| crystal | space group | system | functional | remark | highest phonon wavenumber at q = 0 (without LO–TO splitting) [1/cm] | experiment |
|---|---|---|---|---|---|---|
| HfSnS2Se2 | Pm | - | PET-OMAD-S+D3(BJ) (machine-learned potential) | without LO-TO splitting | 315 | - |
| zinc-blende InSb | F-43m | - | PBEsol | without LO-TO splitting | 173 | highest zone-centre phonon = 180 cm⁻¹ (zinc blende, Raman spectroscopy) |
| NiAs-type NiBi | P63/mmc | +2% uniaxial strain along [0001], other dimensions held | PBEsol | without LO-TO splitting | 201 | - |
| GeSiC2 | R3m | - | SevenNet-0 (machine-learned potential) | without LO-TO splitting | 743 | - |
| GeSi11 | Pmm2 | +3% uniaxial strain along [010] | GFN1-xTB (tight binding) | without LO-TO splitting | 438 | - |
| Mg2ZrTiO6 | P4/mmm | - | AM05 | without LO-TO splitting | 891 | - |
| Bi2SeTe2 | - | 2D slab | PBE | without LO-TO splitting | 154 | - |
| RbPbI3 (rubidium lead iodide) | Cmcm | - | PET-MAD-S 1.6 (machine-learned potential) | without LO-TO splitting | 109 | - |